Computed values

DFT-PBEsol run on TaMo3N4 [C2/m] finished: density of states within about 0.2 eV of the Fermi level = 0.466 states/eV per atom
PW91 run on VRuSi [F-43m], on the lattice of VNiSi finished: density of states within about 0.2 eV of the Fermi level = 1.290 states/eV per atom, mean Fermi velocity = 2.660 10⁵ m/s
DFT-PBEsol run on orthorhombic iron disulfide finished: mean electron effective mass = 1.47 electron masses
DFT-PBEsol run on HfO2 [Pa-3] finished: longitudinal speed of sound in a polycrystal = 6.228 km/s, transverse speed of sound in a polycrystal = 3.224 km/s, elastic Debye temperature = 479.9 K [experiment: HfO2 (P21/c): Debye temperature 484 K (polycrystal, from elastic constants, from sonic-resonance elastic moduli)]
DFT (r2SCAN) run on Sr4Mg3CoF16 [Cm] finished: largest spin moment on one atom = 2.750 μB
DFT-PBEsol run on CoAl [R-3m], spins alternating (10-11) planes finished: density of states within about 0.4 eV of the Fermi level = 1.044 states/eV per atom, largest spin moment on one atom = 0.000 μB, energy relative to the ferromagnetic start = 8.69 meV per Co atom
DFT (r2SCAN) run on InBeAs [P63/mmc] finished: formation energy = 0.0 eV per atom
DFT-PBEsol run on Ti2SiCN2 [P3m1] finished: formation energy = -1.1 eV per atom